Computed values

tetragonal BaO4W / r²SCANh / static dielectric constant: 8.5; vs lab value: static permittivity 8.1 (scheelite, ceramic, microwave frequency)
K3O8V3 (P-3m1) / r²SCAN+U, with HSE06's ε∞ / static dielectric constant: 10.8
Na5Ca3Sb2O10 (P1) / r²SCAN+U / static dielectric constant: 13.2
MgZnTi2O6 (R3) / r²SCANh / static dielectric constant: 20.6
orthorhombic CaMoO3 / r²SCAN+U, with HSE06's ε∞ / static dielectric constant: 23.1
GeNa2O4Zn (Pc) / r2SCAN / static dielectric constant: 6.1
hexagonal Li2O2 (P63/mmc) / HSE06 / static dielectric constant: 9.6
n = 3 Ruddlesden–Popper O10Sr4Ti3 / r²SCAN+rVV10 / static dielectric constant: 156.1; vs lab value: static permittivity 76.1 (Ruddlesden-Popper n=3, ceramic, 300 K, dielectric measurement)
O2Ti(B) (C2/m) / r²SCANh / static dielectric constant: 28.6; vs lab value: TiO2 (phase not stated): static permittivity 90 (ceramic, 293 K)
stannite Cu2CdSiTe4 (I-42m) / r²SCANh / static dielectric constant: 11.2
monoclinic Al2O4Sr / r2SCAN / static dielectric constant: 8.8
LuP3O9 (Cc) / r²SCAN+rVV10 / static dielectric constant: 5.7
O4SnZr (P2/c) / r2SCAN / static dielectric constant: 18.2
EuLu2O4 (Pnma) / r²SCAN, with HSE06's ε∞ / static dielectric constant: 18.1
scheelite-type MoO4Sr (I4_1/a) / r²SCANh / static dielectric constant: 9.0; vs lab value: static permittivity 9.49 (ceramic, microwave frequency)
GeO5SrZr (C2/c) / r2SCAN / static dielectric constant: 18.2
AgInS4Si (I-4) / r²SCAN+rVV10 / static dielectric constant: 8.6
DyNO4 (Aem2) / r²SCANh / static dielectric constant: 8.1
Ga2GeNa2S6 (Fdd2) / r2SCAN / static dielectric constant: 8.4
Bi4O9Zn (P2/c) / r2SCAN / static dielectric constant: 22.4
As2B3Na3O9 (P2_1/c) / r²SCANh / static dielectric constant: 16.3
Mg3O4Zn (Cm) / r²SCAN+rVV10 / static dielectric constant: 6.3
InLa3Te6 (Cmc2_1) / r²SCAN+rVV10 / static dielectric constant: 14.4
CaFe2O4-type BaDy2O4 / r²SCAN0 / static dielectric constant: 16.8
MgZnS2 (Pna21) / B3LYP / static dielectric constant: 7.6
langasite-type Ga3O14Si2Sr3Ta / r²SCANh / static dielectric constant: 13.1; vs lab value: static permittivity 13.1 (Ca3Ga2Ge4O14 type, single crystal, in the basal plane)
HMnNiO3 (Cmc2_1) / r²SCAN, with HSE06's ε∞ / static dielectric constant: 9.2
Cr2CuO4 (I4_1/amd) / r²SCAN+U, with HSE06's ε∞ / static dielectric constant: 31.3
CuGaTe4Zn2 (I-42m) / HSEsol / static dielectric constant: 10.5
GeO6Si2 (C2/c) / r2SCAN / static dielectric constant: 4.3
cubic F10KY3 / r²SCAN0 / static dielectric constant: 9.0
fergusonite LaNbO4 (C2/c) / r²SCANh / static dielectric constant: 23.4; vs lab value: static permittivity 20 (ceramic, at microwave frequency)